When Al₂Se₃S₂ in Cm is calculated with r²SCAN, the V/N is 23.8 Å³ per atom.
When Nb₂PdTe₄ in C2/m is calculated with HISS, the V/N is 23.6 Å³ per atom.
We ran GGA-PBEsol on Ti6PdSn in P3 and found that its V/N is 16.4 Å³ per atom.
When CoBiO₃ in Pm-3m is calculated with SCAN, the V/N is 10.6 Å³ per atom.
When Zr₃GaC in Pm-3m is calculated with TPSS, the V/N is 18.1 Å³ per atom.
We ran BEEF-vdW on CrCo₅Cu₂ in I4/mmm (remark: doubtful) and found that its V/N is 11.4 Å³ per atom.
Measurements on C10H8Br2Cl2N2Pd (P-1) at ambient pressure find a volume of 14.00 Å³/atom (150 K, diffraction). When C₁₀H₈Br₂Cl₂N₂Pd in P-1 (at 0.5 GPa) is calculated with r2SCAN+D3(BJ)-ATM, the V/N is 13.3 Å³ per atom.
In experiments on CuWO4 (P-1), the volume is 11.10 Å³/atom (diffraction). When monoclinic wolframite-type CuWO₄ in P2/c is calculated with DFT-LDA (remark: not the ground state; doubtful), the V/N is 10.3 Å³ per atom.